PuIr3B2 (space group P6/mmm) / PBEsol+SOC / net magnetic moment μ 0.80 Bohr magnetons per atom
SrTeWO6 (space group P3) / PBEsol / formation energy -2.12 eV per atom
CuAl3P2S2 (space group P-4m2), on the lattice of CuAl3P2Se2 / HSE06 / calculated smallest valence-to-conduction band gap at the same k-point 2.378 eV / polycrystalline shear modulus in the Voigt-Reuss-Hill approximation 40.48 GPa / Young's modulus (Voigt–Reuss–Hill average) 98.40 GPa / C11 128.2 GPa / C12 14.94 GPa / C13 36.53 GPa
CuInTe2 (space group I-42d), -2% biaxial strain in the (001) plane / HSE06 / mean atomic volume 30.0 A^3/atom; vs measured: unstrained CuInTe2 (I-42d): volume = 29.33 Å³/atom (diffraction)
Ba3In2Se6 (space group I4/mmm) / vdW-DF-C09 / mean atomic volume 31.9 A^3/atom
Ti2Pt3 (space group Cmcm) / SOGGA / formation energy -0.92 eV per atom
In4GaB2P7 (space group Imm2), +3% biaxial strain in the (010) plane / mTASK / median energy of optical excitations 5.164 eV
InAl3Sb3As (space group P3m1), +1% biaxial strain in the (11-20) plane / HSE06 / calculated band gap Eg 0.29 eV